First-principles data

Bi₃IO₄ (space group P2/c); r²SCAN+rVV10; B0: 39 GPa
half-Heusler NiSnZr; r2SCAN; average volume per atom: 19.1 Å³ per atom; vs lab value: volume = 19.04 Å³/atom (diffraction)
Mo₄Re₃Si₂₂W₄ (space group C2/m); r2SCAN; theoretical electronic band gap: 0.00 eV
C₉F₂KNb₂Sc₄Zr₄ (space group R3̄m); r²SCAN+rVV10; mass density: 5.37 g/cc; formation energy ΔEcp relative to the most competing phases: 34 meV atom⁻¹; atomization energy per atom: 7.00 eV atom⁻¹; Fermi-level density of states: 0.12 per eV per atom
CdPoO3 (space group R-3), (0001) surface; r2SCAN; surface energy σ: 0.53 J m⁻²
stannite Cu₂GeHgTe₄ (space group I4̄2m); r2SCAN; B0: 51 GPa
BeCu₂GeSe₄ (space group I4̄2m); the study of doping limits (r²SCAN, against HSE06's band edges); upper limit of the Fermi level under n-type doping, measured down from the CBM: 0.40 eV; EF − EV at the p-type doping limit: -0.10 eV
GeB4O7 (space group P2/c); r2SCAN; average volume per atom: 12.3 Å³ per atom